Crystal & Space group & System & expt. & Functional & Remark & Result \\
\hline
BAlN$_2$ & C2 & - & - & HSE06@PBE & - & computed minimum vertical band gap 4.032 eV \\
CoNi$_2$Si$_6$ & Immm & +3% biaxial strain in the (001) plane & - & PBEsol & - & lattice parameter a 3.893 Å; length of lattice vector b 5.510 Å; c 11.09 Å; D$_{calc}$ 4.814 g cm⁻³; mean distance to the closest neighbouring atom 2.319 Å; shortest Si–neighbor distance in the first coordination shell 2.306 Å \\
ZrO$_2$ & I4/m & - & ZrO2 (P21/c): volume 11.88 Å³/atom (diffraction) & PBEsol & - & cell volume per atom 14 Å³ per atom \\
Si$_5$Ge$_3$ & P$\bar{4}$3m & - & - & PBE & - & Hill-averaged shear modulus G$_H$ 56.23 GPa; E$_{Hill}$ 136.0 GPa; elastic constant C$_{11}$ 134.6 GPa; elastic constant C$_{12}$ 49.54 GPa; elastic constant C$_{44}$ 67.78 GPa \\
GaAl$_3$B$_2$N$_6$ & P3m1 & at 12 GPa & - & PBEsol & - & computed E$_{gap}$ 3.6 eV \\
CdMnTe2 & Cm & - & - & r2SCAN & - & maximum local spin moment 4.314 μ_B \\
Hf4Ti3N7 & C2/m & +2% uniaxial strain along [010], other dimensions held & - & PBEsol & - & N(E) within ~0.4 eV of E$_F$ 0.383 states/eV per atom; energy difference ΔE with respect to the unstrained lattice 6.485 meV atom⁻¹; uniaxial stress (tension positive) 9.620 GPa \\
GeBi2S2Te2 & R3m & - & - & LDA & doubtful: the gap is so narrow that the bands may be crossed or inverted & computed minimum vertical band gap 0.170 eV \\